First-principles data

Formula; Symmetry; System; Theory; Remark; Result; experiment
MoTaW2; P4/mmm; on the lattice of TiTaW2; PBE; -; "density of electronic states g(E) within roughly 0.2 eV on either side of the Fermi level 0.386 states/eV per atom; mean Fermi speed 7.577 10⁵ m/s"; -
boron monophosphide; P-6m2; -; GFN1-xTB (tight binding); -; "density of electronic states g(E) within roughly 0.2 eV on either side of the Fermi level 0.416 states/eV per atom; mean Fermi speed 10.18 10⁵ m/s; energy relative to zinc blende 1162 meV per atom"; -
La4As3P; Pm-3m; -; LDA; -; volume per atom 27 Å^3/atom; -
NbMo; P4/mmm; superlattice period 3 + 3; PBEsol; -; K0 229 GPa; -
NbSiC2; P-4m2; -; PBE; without LO-TO splitting; maximum zone-center phonon frequency (no LO-TO splitting) 690 cm⁻¹; -
CsCl-type ZnY; -; -; r2SCAN; without LO-TO splitting; maximum zone-center phonon frequency (no LO-TO splitting) 148 cm⁻¹; -
TaW; P4/mmm; superlattice period 3 + 3; SevenNet-0 (machine-learned potential); -; volume per atom 17 Å^3/atom; -
C40 niobium disilicide; -; -; LDA; -; volume per atom 14 Å^3/atom; volume 14.60 Å³/atom (diffraction)